Ga$_2$MnS$_4$, two-dimensional (2D) nanosheet, biaxially strained in plane by +0.75% / PBE+rVV10L (remark: doubtful) / work function: 5.72 eV
PtCo$_2$Ge (space group #225) / GGA-PBEsol / D$_{calc}$: 12.76 g cm⁻³ / nearest-neighbor distance averaged over all atoms: 2.535 Å / lattice constant a: 5.854 Å / average Pt-site bond length (8 nearest neighbors): 2.535 Å
MgZn2Te3 (space group P63mc) / r²SCAN / conduction-band effective mass: 0.14 mₑ
CsCl-type RuSi (space group #221), under biaxial strain of +2% in the (001) plane / GGA-PBEsol / D$_{calc}$: 8.410 g cm⁻³ / nearest-neighbor distance averaged over all atoms: 2.550 Å / shortest center-to-vertex distance in the Si coordination polyhedron: 2.550 Å / maximum distance from Si to its first-shell neighbors: 2.550 Å / out-of-plane strain ε$_⊥$ for the (001) orientation: -1.025 % [lab value: unstrained RuSi (β, B2, Pm-3m): density = 8.5 g/cm³]
Zr$_3$HfO$_8$ (space group #115), under biaxial strain of +1.6% in the (001) plane / PW91 / calculated energy band gap: 3.71 eV
Ti$_3$HfO$_8$ (space group #71), under biaxial strain of +3.6% in the (001) plane / r²SCAN / calculated direct band gap: 2.311 eV
Mg3Ag2Te4 (space group P-43m) / PBE+D3(BJ) / atomic volume: 30.9 Å3/atom
In$_4$C$_3$ (space group #166) / SevenNet-0 (machine-learned potential) / lowest optical-branch frequency at the BZ center (negative for an imaginary mode): 57.44 1/cm
SiGe (space group R3m) / GGA-PBE / conduction-band effective mass: 0.28 mₑ
Nb (space group Im-3m) / GGA-PBE / atomic volume: 18.2 Å3/atom [lab value: volume = 17.98 Å³/atom (diffraction)]
GeSiO$_4$ (space group #65), pressurized to 3 GPa / DFT-LDA / conduction-band effective mass: 0.37 mₑ
In8Te3Se3S2 (space group P3m1), +3.6% shear strain between [11-20] and [0001] / PBE+D3(BJ) (remark: doubtful: the gap is so narrow that the bands may be crossed or inverted) / calculated energy band gap: 0.14 eV
AlInCu$_2$O$_4$ (space group #12), uniaxial strain ε = +1% along [100] / GGA-PBEsol / maximum distance from Al to its first-shell neighbors: 1.973 Å
CoScLiH$_5$ (space group #129) / GGA-PBE / E$_f$: -0.40 eV/atom
cubic perovskite ZnRbF$_3$, under biaxial strain of +2% in the (110) plane / GW (G0W0@LDA) / calculated direct band gap: 8.515 eV
InAg (space group #187), uniaxial strain ε = +2.25% along [11$\bar{2}$0] / GGA-PBE / average lateral strain: -0.866 %